Computed values

Formula	Symmetry	Case	Theory	Remark	Result	experimental value
B2 RuGa	Pm-3m	-	PET-OMAD-S (machine-learned potential)	-	bulk modulus B 206 GPa	-
Cr2CGe	P63/mmc	on the lattice of Ti2CGe	PBE	-	net magnetic moment μ 0.60 μ_B/atom	-
Li₂ZrWO₆	R3	-	MACE-MPA-0 (machine-learned potential)	without LO-TO splitting	highest Γ-point phonon frequency 878 1/cm	-
TiTa₃Co₈	P-4m2	-	MACE-MPA-0 (machine-learned potential)	-	formation enthalpy -0.24 eV/atom	-
Nb₄AlC₃ MAX phase	-	+3.6% [1-100]/[11-20] shear strain	PBE	-	N(E) within ~0.4 eV of EF 0.297 states/eV per atom; strain energy 8.070 meV per atom; stress in shear 5.364 GPa	-
Hf2Ag	I4/mmm	-	CHGNet 0.3.0 (machine-learned potential)	doubtful: it relaxed to a cell whose proportions differ from the given one's by over 8%	mean atomic volume 20.5 Å³ per atom	-
YScGaN3	P3m1	-	PBE	doubtful: it includes the strain energy of another functional's geometry	formation enthalpy -1.14 eV/atom	-
Ta₃Mo	P4/mmm	-2.25% biaxial strain parallel to (001)	LDA	-	mean atomic volume 16.3 Å³ per atom	-
MoW3Si8	C2/m	-	PBE	-	calculated density 8.837 g/cm3; mean nearest-neighbour (NN) spacing 2.608 Å; a 8.504 Å; cell length b 3.227 Å; c-axis length 12.48 Å; β angle of the conventional unit cell 106.8 deg	-
Fe₂CoPt	Amm2	+3% uniaxial deformation along [001]	MACE-MPA-0 (machine-learned potential)	-	strain energy 4.861 meV per atom; tension-positive uniaxial stress 4.104 GPa	-
In3GaO6	R3	+3% biaxial strain in the (0001) plane	PBE	-	strain along the (0001) plane normal -2.596 %	-
lithium zinc orthophosphate (LiZnPO₄)	I-4	-	PBEsol	-	mean atomic volume 11.8 Å³ per atom	LiZnPO4 (Cc): volume 11.97 Å³/atom (diffraction)
CaCdCl₄	-	2D sheet, +1.5% in-plane uniaxial strain perpendicular to the shortest lattice vector	PBE	-	minimum optical phonon frequency ω_min at the Γ point (imaginary modes negative) 54.41 1/cm	-
Al₂SnO₅	Pnma	-	MACE-MPA-0+D3(BJ) (machine-learned potential)	-	Voigt–Reuss–Hill shear modulus 58.94 GPa; polycrystalline Young's modulus (Hill) 152.5 GPa; Poisson's ratio (Voigt–Reuss–Hill average) 0.293; longitudinal sound velocity vl (polycrystalline) 6.748 km/s; transverse wave speed cT in a polycrystalline solid 3.649 km/s; Debye temperature from elastic constants 531.8 K	-
ordered InP₀.₇₅As₀.₂₅	Amm2	-	r²SCAN	without LO-TO splitting	highest Γ-point phonon frequency 322 1/cm	-
wurtzite aluminum monophosphide	P6₃mc	-	GFN1-xTB (tight binding)	-	mean atomic volume 21.5 Å³ per atom	-
ordered Sn₀.₁Si₀.₉	I-4m2	-0.5% uniaxial deformation along [001]	PBEsol	without LO-TO splitting	highest Γ-point phonon frequency 492 1/cm	-
ordered Sn₀.₅Si₀.₅O₂	P2₁	-	RPBE	-	electron effective mass m* 0.58 m_e	-
ordered Ca₃AsCl₁.₅Br₁.₅	Pmmm	-	PBEsol	-	computed electronic band gap 1.52 eV	-
orthorhombic germanium(II) selenide	-	-	rev-vdW-DF2	-	calculated density 5.332 g/cm3; mean nearest-neighbour (NN) spacing 2.569 Å; a 11.05 Å	density 5.529 g/cm³ (orthorhombic), a = 10.818, b = 3.833, c = 4.388 Å (powder XRD, on the paper's own axes)
Cu₄OS	P-43m	-1% uniaxial deformation along [111]	PBE	-	strain energy 0.031 meV per atom	-
K2PbSnI6	P4/mmm	-	PET-MAD-S 1.6 (machine-learned potential)	-	mean atomic volume 48.9 Å³ per atom	-
tetragonal perovskite barium metatitanate	-	at 2.5 gigapascals	PET-OMat-S (machine-learned potential)	-	minimum optical phonon frequency ω_min at the Γ point (imaginary modes negative) -138.5 1/cm	-
MnFe2Co	C2/m	-3.6% uniaxial strain along [100]	PBEsol	-	N(E) within ~0.2 eV of EF 1.034 states/eV per atom; spin polarization near the Fermi level 35.34 %; maximum atom-resolved spin moment 2.452 μ_B	-
Pb₆S₃SeTe₂	C2/m	-0.5% biaxial strain parallel to (100)	PBE	-	distance from selenium to the furthest atom in its first coordination sphere 3.131 Å; strain along the (100) plane normal 0.363 %	-
SiO2	I4/mmm	at 3 GPa	PBE	doubtful	hole effective mass mh* harmonically averaged over directions 2.048 m_e	-
SnSi₃CGe₃	Pmm2	-	r²SCAN	-	electron effective mass m* 0.25 m_e	-
BaSrHfSnO₆	Pmmm	uniaxially strained by +1.6% along [010], zero transverse strain	r2SCAN+SOC	-	strain energy 3.308 meV per atom; tension-positive uniaxial stress 4.675 GPa	-
ordered Ta₃Ge₀.₅Si₀.₅	Pm-3	+2% biaxial strain parallel to (001)	r²SCAN	-	calculated density 14.25 g/cm3; mean nearest-neighbour (NN) spacing 2.635 Å; smallest first-neighbour distance of germanium 2.858 Å; distance from germanium to the furthest atom in its first coordination sphere 2.922 Å; strain along the (001) plane normal -1.378 %	-
ordered Ga₀.₅Al₀.₅P₀.₅Sb₀.₅	I-4m2	-	PBEsol	-	mean atomic volume 24.3 Å³ per atom	-
RbNaFeO2	C2/c	-	PBE+U	-	maximum atom-resolved spin moment 3.690 μ_B	-
Sc₆SSe₄Te₄	-	2D sheet	PBEsol	-	computed direct band gap 0.938 eV	-